Computed values

crystal, space group, case, measured, method, remark, result
CuSiO3·H2O, R-3, -, formation enthalpy = -324.8 kcal/mol for CuSiO3(H2O) (dioptase), optB86b-vdW, -, energy of formation -1.60 eV per atom
A15 Ti3Ir, -, -, -, rVV10, -, spin moment of Ti 0.00 μB
CdSb, Pbca, at the r2SCAN+rVV10 geometry, "band gap = 0.45 eV (300 K, quoted from Ermanis and Miller)", r2SCAN0, -, theoretical band gap 1.27 eV
K4Ge(P2S6)2, C2/c, -, -, vdW-DF3-opt2, -, lattice constant a 11.861 Å; lattice constant b 7.712 Å; lattice constant c 23.171 Å; cell angle β 99.41 degrees
ZnAs, Pbca, -, "volume = 19.46 Å³/atom (100 K, diffraction)", vdW-DF-cx, -, volume 19.2 Å³ per atom
rock salt RbI, -, -, volume = 49.47 Å³/atom (diffraction), HSE06, -, volume 51.7 Å³ per atom
BiTeI, P3m1, -, -, r2SCANh, -, highest phonon at Γ with LO-TO splitting 155 cm⁻¹
YNi2B2C, I4/mmm, -, -, PBE+D3, -, energy of formation -0.54 eV per atom
gadolinium gallium garnet (Gd3Ga5O12), -, -, "C44 = 90.4 GPa (garnet, single crystal, 293 K)", B3LYP, -, elastic constant C33 268 GPa; elastic constant C44 89.1 GPa; elastic constant C66 89.1 GPa
α-Zn3P2, -, -, "formation enthalpy = -159 kJ/mol, or -0.3296 eV/atom (298 K, relative to white phosphorus)", r2SCANh, -, energy of formation -0.30 eV per atom
YB6, Pm-3m, -, -, MS2, -, volume 9.7 Å³ per atom
Ruddlesden-Popper Sr2TiO4, I4/mmm, -, "electronic permittivity = 4.5 (powder, infrared reflectivity fit)", PBE, -, electronic permittivity 4.97
cubic RbBH4, F-43m, -, -, revPBE, -, lattice constant a 7.261 Å
olivine-type LiMgPO4, -, -, "a = 10.147, b = 5.909, c = 4.692 Å (diffraction, on the paper's own axes)", B3LYP, -, lattice constant a 10.208 Å; lattice constant b 5.937 Å; lattice constant c 4.711 Å
CsCl-type TlBr, Pm-3m, at the r2SCAN+D4 geometry, "refractive index = 2.339 (cubic, at 10000 nm)", r²SCAN, "of the electrons alone, at long wavelengths", refractive index 2.34; birefringence 0.000
stannite Cu2CoSnS4, -, -, "a = 5.396, c = 10.789 Å (diffraction)", r²SCAN, -, lattice constant a 5.376 Å; lattice constant c 10.718 Å
CrC6O6, Pnma, -, "volume = 14.88 Å³/atom (11 K, diffraction)", r²SCAN, -, volume 15.6 Å³ per atom
Y2C electride, R-3m, -, -, r2SCAN+D4, -, net moment 0.10 μB per atom
Zn2P2S6, C2/m, -, a = 5.97 Å (on the paper's own axes), r2SCAN+D4, -, lattice constant a 5.945 Å; lattice constant b 10.297 Å; lattice constant c 6.783 Å; cell angle β 106.88 degrees
AlV4S8, F-43m, -, -, LAK, -, volume 18.9 Å³ per atom
zircon-type YVO4, -, -, band gap = 3.78 eV (optical absorption), r²SCAN, -, theoretical least direct gap 3.33 eV
γ-CsPbI3, Pnma, -, -, BLYP, -, theoretical least direct gap 1.98 eV
Heusler Rh2MnGe, -, -, -, "PET-OMat (a learned potential that was trained on PBE), at its own relaxed structure and not DFT's", -, energy of formation -0.41 eV per atom
tetragonal BaWO4, -, -, "highest zone-centre phonon = 926 cm⁻¹ (scheelite, single crystal, 300 K, Raman scattering)", PBE+U, without LO-TO splitting, top optical phonon 902 cm⁻¹